Computed values

1. wolframite-type nickel(II) molybdate, +1.2% uniaxial strain along [100]: PET-OMat-S (machine-learned potential) (remark: not the ground state) volume 11 Å³ per atom
2. Mg2Cd3S5 (space group Cm): r2SCAN volume 24 Å³ per atom
3. kesterite Cu2ZnSnSe4 (space group I-4), +1% biaxial strain in the (100) plane: PBEsol volume 23 Å³ per atom [lab value: unstrained Cu2ZnSnSe4 (I-42m): volume = 22.93 Å³/atom (diffraction)]
4. Cs4 F3 I1 (space group Pm-3m, #221): PBEsol volume 38 Å³ per atom
5. As3 Ca2 Mg2 P1 Sr2 (space group Cm, #8): PET-OMat-S+D3(BJ) (machine-learned potential) volume 25 Å³ per atom
6. Rh1 Ru3 Sn8 (space group P422, #89), +1% biaxial strain in the (100) plane: r2SCAN volume 20 Å³ per atom
7. chalcopyrite copper gallium selenide (space group I-42d, #122), +2.25% biaxial strain in the (110) plane: optB88-vdW volume 23 Å³ per atom [lab value: unstrained CuGaSe2 (I-42d): volume = 21.76 Å³/atom (293 K, diffraction)]
8. Cd2 S1 Se1 (space group I41/amd, #141), -1.5% biaxial strain in the (001) plane: HSE06 volume 21 Å³ per atom